Q: What does r2SCAN+D3 give for RbAuI₃ in C2/m?
A: The a-axis lattice constant is 13.393 angstrom, the cell length b is 7.928 angstrom, the cell parameter along the c axis is 8.649 angstrom and the unit-cell angle β is 118.65 °.
As measured, it has a = 13.447, b = 7.873, c = 8.767 Å (single crystal, 200 K, single-crystal X-ray diffraction, on the paper's own axes).

Q: What does AM05 give for witherite (BaCO₃)?
A: The a-axis lattice constant is 6.476 angstrom, the cell length b is 5.305 angstrom and the cell parameter along the c axis is 8.894 angstrom.
As measured, it has a = 6.428, b = 5.316, c = 8.892 Å (diffraction, on the paper's own axes).

Task: estimate the BLYP result for phenacite (Be₂SiO₄).
Answer: a-axis lattice constant 12.632 angstrom and cell parameter along the c axis 8.363 angstrom
Measurements on Be2SiO4 (R-3) find a = 12.472, c = 8.253 Å.

Q: What does r2SCAN0 give for Gd₃Ga₅O₁₂ in Ia3̄d?
A: The a-axis lattice constant is 12.312 angstrom.
In experiments on Gd3Ga5O12 (Ia-3d), a = 12.383 Å (garnet, single crystal, Czochralski-grown, slightly contaminated during growth).